DFT results

N4Si2Zr (Pm), uniaxial strain ε = -2.4% along [010]
functional: r²SCAN
computed smallest direct gap: 2.405 eV

HfRuSi (F-43m)
functional: MACE-MPA-0 (machine-learned potential)
formation energy: -0.46 eV/atom

GeO6Si2 (C222), +1% biaxial strain parallel to (010)
functional: LDA
volume: 14.6 Å³/atom

body-centered cubic Mo
functional: AM05
bulk modulus: 283 GPa
experimental value: bulk modulus 273 GPa (bcc, 298 K)

ordered Zr0.5Ti0.5N (R-3m)
functional: PET-OMat-S (machine-learned potential)
energy relative to the C2/m structure: 1.28 meV/atom

SeSnTe (P3m1), uniaxial strain ε = -1.5% along [1-100]
functional: LDA
density of states within about 0.2 eV of the Fermi level: 0.478 states/eV per atom
mean Fermi velocity: 6.928 10⁵ m/s
energy relative to the unstrained cell: 1.021 meV/atom
uniaxial stress, positive in tension: -0.776 GPa

Cd3HgS6Zn2 (Cm)
functional: RPBE
hole mass (harmonic mean over directions): 0.406 m_e

BIr3Li3Zr2 (R3m)
functional: TPSS
density of states within about 0.2 eV of the Fermi level: 0.590 states/eV per atom

In2NiSn (P3m1), under 8 GPa
functional: PBE
density of states within about 0.2 eV of the Fermi level: 0.501 states/eV per atom

B2NP (Cm), +1.5% biaxial strain parallel to (001)
functional: PBEsol
lattice constant a: 10.88 Å
lattice constant b: 2.917 Å
lattice constant c: 6.924 Å
density: 3.143 g/cm³
mean distance to the nearest neighbour: 1.699 Å
shortest distance from B to its first shell of neighbours: 1.544 Å

ordered Sn0.5Ge0.5 (F-43m)
functional: PET-OMat-S (machine-learned potential)
volume: 30.0 Å³/atom

MoN2Zr (R-3m), under 10 GPa
functional: PBEsol
density of states within about 0.2 eV of the Fermi level: 0.505 states/eV per atom
mean Fermi velocity: 5.127 10⁵ m/s

GeN2Zn (R3m), uniaxial strain ε = -2% along [0001]
functional: PBEsol
remark: without LO-TO splitting
highest zone-center phonon frequency: 779 cm-1
experimental value: unstrained GeN2Zn (Pna21): highest zone-centre phonon 785.9 cm⁻¹ (single crystal, polarized micro-Raman)

ordered K0.5Na0.5HTe (Pm), uniaxial strain ε = +3.6% along [010]
functional: GLLB-SC
hole mass (harmonic mean over directions): 0.826 m_e

B6P (R-3m)
functional: PBE
lowest optical phonon at the zone centre (negative if imaginary): 328.2 cm⁻¹

AgAuSb3 (C2)
functional: MACE-MPA-0 (machine-learned potential)
remark: without LO-TO splitting
highest zone-center phonon frequency: 130 cm-1